compound & space group & system & experiment & theory & remark & result \\
\hline
trigonal AlAsNSb & P3m1, #156 & - & - & r²SCAN & - & formation energy 0.41 eV/atom \\
monoclinic HfSSe & P2/m, #10 & -1.5% isotropic strain within the (100) plane & - & PBE+D3(BJ) & - & volume 22.4 A^3/atom \\
CuBiSeCl2 & Cmcm & +2.4% biaxial strain in the (001) plane & - & rev-vdW-DF2 & doubtful & ⟨σ$_∥$⟩ (tension positive) 1.127 GPa \\
HfS2 & P42/nmc & - & HfS2 (1T layered, P-3m1): band gap = 2.0 eV & HSE06@PBE & - & calculated electronic band gap 1.63 eV \\
cubic cesium potassium tin chloride (CsKSnCl$_6$) & F-43m, #216 & uniaxially strained by -2.4% along [001] & - & PBE & doubtful & hole effective mass (harmonic mean over directions) 1.848 m0 \\
orthorhombic hafnium zirconium oxide (Hf$_3$ZrO$_8$) & Amm2, #38 & +1.6% biaxial strain parallel to (001), zero out-of-plane strain & - & PBEsol & - & calculated minimum vertical band gap 4.243 eV \\
rhombohedral GeN$_2$Zn & R3m, #160 & +0.8% isotropic strain within the (0001) plane & unstrained GeN2Zn (Pna21): volume = 11.40 Å³/atom (diffraction) & PBEsol & - & volume 11.7 A^3/atom \\
Ga3AlAs3Sb & Cm & -1.6% uniaxial strain along [001] & - & PET-OMat-S (machine-learned potential) & - & volume 25.0 A^3/atom \\
half-Heusler NiSbTm & - & - & - & PBE & - & density of states N(E) averaged over approximately E$_F$ ± 0.2 eV 4.500 states/eV per atom; mean Fermi speed 0.508 10⁵ m/s; degree of spin polarisation around E$_F$ -90.98 %; highest spin magnetic moment among all atomic sites 1.489 μ_B \\
monoclinic hafnium platinum selenide (HfPtSe$_4$) & P2/m, #10 & -1.5% isotropic strain within the (100) plane & - & PET-OMat-S+D3(BJ) (machine-learned potential) & - & total energy per atom referenced to zero strain 3.407 meV atom⁻¹; ⟨σ$_∥$⟩ (tension positive) -1.628 GPa \\
cubic zinc telluride (ZnTe) & F-43m, #216 & - & band gap = 2.2 eV (sphalerite) & LDA & - & calculated minimum vertical band gap 1.130 eV \\
ScYO3 & Cm & - & ScYO3 (amorphous): band gap = 6.0 eV (film) & HSE03 & - & calculated electronic band gap 5.25 eV \\
monoclinic CHf$_3$N$_2$ & C2/m, #12 & -3% biaxial strain parallel to (001), zero out-of-plane strain & - & PET-MAD-S 1.6 (machine-learned potential) & - & total energy per atom referenced to zero strain 43.96 meV atom⁻¹; ⟨σ$_∥$⟩ (tension positive) -21.79 GPa \\
LiPbAlP2 & Pmmm & - & - & PET-OMAD-S (machine-learned potential) & doubtful: it relaxed to a cell whose proportions differ from the given one's by over 8% & formation energy -0.02 eV/atom \\
cubic thallium aluminum oxide (TlAlO$_2$) & Fd-3m, #227 & lattice parameters set to CsAlO$_2$ values & - & PBEsol & - & lowest optical phonon frequency at Γ (imaginary shown as negative) -152.1 cm^-1; one-third of the trace of the high-frequency dielectric tensor 5.310; directionally averaged long-wavelength refractive index 2.304; extraordinary minus ordinary refractive index 0.000 \\
Br$_3$ClCuMg & - & freestanding sheet & - & WC & - & magnetic moment per atom 0.00 μ_B/atom \\